| crystal | symmetry | case | functional | remark | result | experimental value |
|---|---|---|---|---|---|---|
| ordered Mg0.5Zn0.5O | P3m1, no. 156 | uniaxial strain ε = +1% along [0001] | PBEsol | - | cell volume per atom 11.9 Å^3/atom | - |
| BC8 Ge | - | under an applied pressure of 2 GPa | PBEsol | - | lowest zone-centre optic mode frequency (negative when imaginary) 68.92 cm-1 | - |
| SnSi5 | Cmc21, no. 36 | - | GFN1-xTB (tight binding) | - | bulk elastic modulus 72 GPa | - |
| CsRbSiBrI5 | Imm2 | - | GLLB-SC | doubtful | m_h* (harmonic average over directions) 0.911 m0 | - |
| Ga4Rh6YLa | P6/mmm, no. 191 | - | rev-vdW-DF2 | - | cell volume per atom 17.5 Å^3/atom | - |
| In2Cu2S3Se | C2, no. 5 | (001)-plane biaxial strain: -1% | SevenNet-l3i5 (machine-learned potential) | - | energy relative to the unstrained structure 1.099 meV/atom; mean in-plane normal stress in the tension-positive convention -0.780 GPa | - |
| SnHfSr2O6 | P4/m, no. 83 | under an applied pressure of 12 GPa | PBEsol | - | calculated direct gap E_g,dir 4.607 eV | - |
| Ba2Si | Fm-3m, no. 225 | - | r2SCAN+D3(BJ) | - | E_form -0.39 eV/atom | Ba2Si (Pnma): formation enthalpy -107 kJ/mol, or -0.371 eV/atom (powder, Knudsen effusion vapour pressures) |
| ordered W0.25Mo0.75Te2 | P-6m2, no. 187 | uniaxial strain ε = -2% along [11-20] | rVV10 | - | cell volume per atom 26.3 Å^3/atom | - |
| ZrSSe | - | 2D sheet | r2SCAN | - | E_form -1.70 eV/atom | - |
| β′-AlNi2Ti | - | - | PBE | without LO-TO splitting | maximum zone-center phonon frequency (no LO-TO splitting) 314 cm-1 | - |
| Al3In2As4Sb | R3m, no. 160 | - | LAK | - | m_h* (harmonic average over directions) 0.242 m0 | - |
| AlGa2As3 | P3m1, no. 156 | - | PBEsol | doubtful | theoretical density 4.752 g/cm3 | - |
| Heusler SnCo2Ti | - | - | PET-OMat-S (machine-learned potential) | - | lowest zone-centre optic mode frequency (negative when imaginary) 192.8 cm-1 | - |
| half-Heusler BiNiLu | - | - | MACE-MPA-0 (machine-learned potential) | - | bulk elastic modulus 95 GPa | - |
| GeBi4Te7 | P-3m1 | +3% biaxial strain in the (0001) plane | LDA | - | energy relative to the unstrained structure 12.13 meV/atom; mean in-plane normal stress in the tension-positive convention 1.982 GPa | - |
| zinc-blende Si0.5Sn0.5 | - | - | PBEsol | without LO-TO splitting | maximum zone-center phonon frequency (no LO-TO splitting) 345 cm-1 | - |
| 3R-MoS2 | - | under an applied pressure of 1 GPa | GW (G0W0@PBE) | - | calculated direct gap E_g,dir 2.303 eV | - |
| GaS | P63mc | +1.12% shear strain between [1-100] and [11-20] | HSE06@PBE | - | calculated VBM–CBM gap 2.19 eV | unstrained GaS (P63/mmc): band gap 2.5 eV |
| ordered Si0.5Ge0.5 | P21/m, no. 11 | (001)-plane biaxial strain: +2% | PBEsol | doubtful: the gap is so narrow that the bands may be inverted | CBM effective mass 0.14 m0 | - |
| Pb2ScAu | Fm-3m, no. 225 | - | r2SCAN | - | DOS near E_F (about ±0.2 eV) 0.810 states/eV per atom; mean magnitude of the group velocity on the Fermi surface 5.154 10⁵ m/s | - |
| ZnSiO3 | Ibam, no. 72 | uniaxial strain ε = +0.5% along [010] | LDA | - | calculated direct gap E_g,dir 3.621 eV | - |
| cubic SrRuO3 | Pm-3m | - | r2SCAN | - | degree of spin polarisation around E_F -65.97 % | - |
| WS2 | - | 2D sheet, under an in-plane biaxial strain of -0.5% | PBE | - | CBM effective mass 0.31 m0 | - |
| CuCo | P-6m2, no. 187 | - | PBEsol | - | magnetization M 0.80 Bohr magnetons per atom | - |
| Si3N2O3 | Cmc21, no. 36 | - | PBEsol | doubtful | m_h* (harmonic average over directions) 1.543 m0 | - |
| ordered Ta0.5Nb0.5P | Pmm2, no. 25 | - | PET-OMat-S (machine-learned potential) | - | cell volume per atom 16.1 Å^3/atom | - |
| beta-K2CO3 | C2/c | +1.5% uniaxial strain along [010] | SevenNet-0 (machine-learned potential) | - | energy relative to the unstrained structure 0.566 meV/atom; uniaxial stress (tension positive) 0.727 GPa | - |
| MoCrN2 | P63/mmc, no. 194 | (0001)-plane biaxial strain: +1.2% | r2SCAN | - | DOS near E_F (about ±0.2 eV) 0.649 states/eV per atom; energy relative to the unstrained structure 4.950 meV/atom; mean in-plane normal stress in the tension-positive convention 7.449 GPa | - |
| CdZn2Mg3S3Se3 | P31m, no. 157 | uniaxial strain ε = -2.4% along [0001] | PBEsol | - | lowest zone-centre optic mode frequency (negative when imaginary) 60.04 cm-1; average high-frequency dielectric constant 5.603; zero-frequency electronic refractive index (directional average) 2.367 | - |
| SnGeSi2O8 | Pm | +1% biaxial strain in the (001) plane | PBEsol | - | energy relative to the unstrained structure 2.079 meV/atom; mean in-plane normal stress in the tension-positive convention 3.780 GPa | - |
| InAgAsCl | I212121, no. 24 | (001)-plane biaxial strain: -2% | PET-OMat-S (machine-learned potential) | - | cell volume per atom 29.4 Å^3/atom | - |